Zr₂CoAl₈ (#123) | SCAN | density of states within about 0.4 eV of the Fermi energy 0.352 states/eV per atom
AuAg (#141) | DFT-LDA | density of states within about 0.2 eV of the Fermi energy 0.266 states/eV per atom | mean Fermi velocity ⟨vF⟩ 12.27 10⁵ m/s
PtPdAgZn (#47) | SCAN | volume per atom 14.8 Å^3/atom
SrLa2Se2F4 (I4/mmm) | HSE | theoretical lowest direct band-gap energy E_dir 2.219 eV
PdPtSi₂ (#26), cell parameters taken from CoPtSi₂ | r²SCAN | theoretical bandgap 0.00 eV
ZrO₂ (#137), +2% [100] uniaxial strain | rigid-ion Morse (force field) | volume per atom 11.1 Å^3/atom; vs experiment: unstrained ZrO2 (P42/nmc): volume = 11.16 Å³/atom (diffraction)
rutile ZnF₂ | GGA-PBEsol (remark: without LO-TO splitting) | top zone-centre optical mode 506 cm-1; vs experiment: highest zone-centre phonon = 522 cm⁻¹ (polarized Raman scattering at room temperature)
RbK2ReO4 (I-4) | HSE | theoretical lowest direct band-gap energy E_dir 3.520 eV
ZrTi₄HfN₆ (#156) | optPBE-vdW | volume per atom 10.5 Å^3/atom
Li₄Sr₃SnPbN₆ (#8) | r²SCAN+rVV10 | electron band mass 0.26 m0
KGaGeS4 (I-4), on the lattice of KGaSnS4 | r²SCAN | mean NN distance 2.395 Å | average of the 4 shortest interatomic distances from the Ge site 2.248 Å
NiPSe (#31) | GGA-PBEsol | Debye temperature derived from elastic moduli 405.3 K
YGaI₄ (#12) | DFT-LDA | lowest zone-centre optic mode frequency (negative when imaginary) 35.74 cm-1
SrMoIr (P4/nmm) | HSE12s (remark: without LO-TO splitting) | top zone-centre optical mode 270 cm-1
K₂FBr (#166) | r²SCAN | theoretical bandgap 4.74 eV
Ti3Fe2Ga3 (P-62m) | r²SCAN | enthalpy of formation -0.31 eV atom⁻¹